{"compound": "orthorhombic SnHgAg2Se2Te2", "space_group": "Fmm2", "system": "tin-site gallium (GaSn), substituted fraction x = 1/4", "method": "GGA-PBEsol", "mean density of states in a window of roughly ±0.4 eV centred on EF [states/eV per atom]": 0.241}
{"compound": "tetragonal CoRhScSi2", "space_group": "I-4m2", "method": "PET-OMat-S (machine-learned potential)", "E_form [eV atom⁻¹]": -0.88}
{"compound": "rhombohedral Ga3Ag3Mg", "space_group": "R-3", "method": "HSE", "mean density of states in a window of roughly ±0.4 eV centred on EF [states/eV per atom]": 0.208}
{"compound": "(110)-oriented tetragonal GaGe2Bi surface", "space_group": "I-42d", "system": "8.5-Å-thick slab", "method": "GGA-PBEsol", "mean density of states in a window of roughly ±0.2 eV centred on EF [states/eV per atom]": 0.221}
{"compound": "tetragonal NiTi3", "space_group": "P4/mmm", "method": "r²SCAN", "computed electronic band gap [eV]": 0.00}
{"compound": "monoclinic SbS2", "space_group": "C2/m", "system": "atomically thin sheet, 1-layer", "method": "HISS", "electron affinity (EA) [eV]": 3.73}
{"compound": "tetragonal Zr8La", "space_group": "I4/mmm", "system": "neutral interstitial helium atom (He_{i}), 27-atom simulation cell", "method": "GGA-PBEsol", "mean density of states in a window of roughly ±0.4 eV centred on EF [states/eV per atom]": 1.264}
{"compound": "HfZr2C3", "space_group": "I4/mmm", "method": "HSE", "mean density of states in a window of roughly ±0.2 eV centred on EF [states/eV per atom]": 0.093}
{"compound": "monoclinic ZnMgBa2Ge2", "space_group": "C2/m", "method": "HSEsol", "computed electronic band gap [eV]": 0.00}
{"compound": "monoclinic ScNa2SbSe4", "space_group": "P2/m", "system": "antimony-site germanium (GeSb), substituted fraction x = 1/4", "method": "r²SCAN+D3(BJ)", "remark": "doubtful: it includes the strain energy of another functional's geometry", "energy of substitution [eV]": 0.54}
{"compound": "rhombohedral FeBiO3", "system": "bismuth-site silver (AgBi), substituted fraction x = 1/6", "method": "PBEsol+DMFT", "max. long-lived d moment (PM state) [μ_B]": 4.663, "largest instantaneous d-shell magnetic moment [μ_B]": 4.694}
{"compound": "SnHfGe2O7", "space_group": "C2", "method": "GW (G₀W₀@r²SCAN)", "computed widest gap in the density of states around EF [eV]": 4.533, "computed HOMO-LUMO energy gap ΔEHL [eV]": 4.533}
{"compound": "Nb5Te4", "space_group": "I4/m", "system": "B substituting for Te, 1 in 12", "method": "r²SCAN+SOC", "energy of substitution [eV]": 1.13}
{"compound": "tetragonal Cd2GeSiP4", "space_group": "I-4", "method": "r²SCAN+rVV10", "E_form [eV atom⁻¹]": -0.21}
{"compound": "monoclinic ordered Cd0.8Hg0.2Te", "space_group": "Cm", "system": "neutral mercury on the tellurium site (HgTe) (site 5 of 5), supercell size: 30 atoms, reference: pure elements", "method": "LDA", "remark": "doubtful: it includes the strain energy of another functional's geometry", "formation enthalpy [eV]": 2.13}
{"compound": "(010)-oriented monoclinic CoRaN3 surface", "space_group": "C2/m", "system": "4.5-Å-thick slab", "method": "HISS", "computed electronic band gap [eV]": 1.15}
{"compound": "KBS2", "space_group": "R-3c", "method": "HSE12s", "computed direct band gap [eV]": 3.866}
{"compound": "orthorhombic AlBN2", "space_group": "Imm2", "method": "rev-vdW-DF2", "computed widest gap in the density of states around EF [eV]": 2.417, "computed HOMO-LUMO energy gap ΔEHL [eV]": 2.417}
{"compound": "AuCu3-type Al3U", "system": "neutral aluminum vacancy (VAl), 32-atom simulation cell", "method": "GGA-PBEsol", "mean density of states in a window of roughly ±0.4 eV centred on EF [states/eV per atom]": 1.516, "cell spin magnetic moment [μ_B]": 0.000, "maximum local spin moment [μ_B]": 1.938}
{"compound": "h-Fe3O4", "space_group": "Cmcm", "system": "iron-site iridium (IrFe) (site 1 of 2), substituted fraction x = 1/18", "method": "r²SCAN", "remark": "not the ground state; doubtful: the cells may differ in a second way, such as a distortion that only some of them made, so their differences needn't come from the stated change", "spin polarisation of the electronic states near the Fermi level [%]": -78.31, "cell spin magnetic moment [μ_B]": 78.99, "maximum local spin moment [μ_B]": 3.945}
{"compound": "tetragonal AlCu4Y2Ge3", "space_group": "P-4m2", "system": "aluminum-site indium (InAl), substituted fraction x = 1/4", "method": "r²SCAN+SOC", "mean density of states in a window of roughly ±0.4 eV centred on EF [states/eV per atom]": 0.307}
{"compound": "Ga8P5As3", "space_group": "R3m", "system": "neutral Ga-on-P antisite (site 2 of 5), 48-atom cell, from the pure elements", "method": "r²SCAN", "formation enthalpy [eV]": 2.76}
{"compound": "(10-10)-oriented hexagonal BiCuYb surface", "space_group": "P63mc", "system": "7.9-Å-thick slab", "method": "GGA-PBEsol", "E_surf [J/m²]": 1.08}
{"compound": "Hf2ZrNbS8", "space_group": "Pm", "method": "LDA", "mean density of states in a window of roughly ±0.4 eV centred on EF [states/eV per atom]": 0.318}
{"compound": "tetragonal CuPdPtHf", "space_group": "I-4m2", "method": "r²SCAN", "mean density of states in a window of roughly ±0.2 eV centred on EF [states/eV per atom]": 0.349, "average band velocity magnitude at EF [10⁵ m/s]": 5.782}
{"compound": "(100)-oriented monoclinic GeSi2 surface", "space_group": "P21/m", "system": "H-passivated thin film, t = 11.0 Å", "method": "GGA-PBEsol", "VBM depth below vacuum [eV]": 4.80}
{"compound": "(010)-oriented orthorhombic PdHfSb surface", "space_group": "Pnma", "system": "8.7-Å-thick slab", "method": "r²SCAN", "WF [eV]": 4.16}
{"compound": "orthorhombic Bi3LiO4At2", "space_group": "Amm2", "method": "GGA-PBEsol", "hole effective mass (harmonic mean over directions) [m_0]": 0.536, "G_VRH [GPa]": 24.58, "VRH-averaged elastic modulus E [GPa]": 61.99, "Poisson's ratio (Voigt–Reuss–Hill average)": 0.261, "longitudinal wave velocity of the polycrystalline aggregate [km/s]": 2.943}
{"compound": "half-Heusler SnPtMn", "space_group": "F-43m", "method": "PET-OMat-S (machine-learned potential)", "G_VRH [GPa]": 23.26, "VRH-averaged elastic modulus E [GPa]": 65.17, "elastic stiffness constant C11 [GPa]": 137.2, "elastic stiffness constant C12 [GPa]": 95.80, "elastic stiffness constant C44 [GPa]": 25.14, "Poisson's ratio (Voigt–Reuss–Hill average)": 0.401}
{"compound": "(100)-oriented tetragonal ordered Hg0.75Zn0.25Se surface", "space_group": "I-42m", "system": "9.0-Å-thick slab", "method": "r²SCAN", "E_surf [J/m²]": 0.43}
{"compound": "hexagonal MoTiW2Te8", "space_group": "P-6m2", "system": "neutral tellurium interstitial (Te_{i}), supercell size: 36 atoms, reference: pure elements", "method": "MACE-MPA-0 (machine-learned potential)", "remark": "doubtful: it includes the strain energy of another functional's geometry", "formation enthalpy [eV]": 1.88}
{"compound": "cubic HoOH", "space_group": "F-43m", "measured": "a = 5.276 Å (powder diffraction)", "method": "GGA-PBEsol", "lattice parameter a [Å]": 5.213, "density [g cm⁻³]": 8.529, "average distance from each atom to its closest neighbor [Å]": 2.257, "shortest interatomic contact [Å]": 2.257}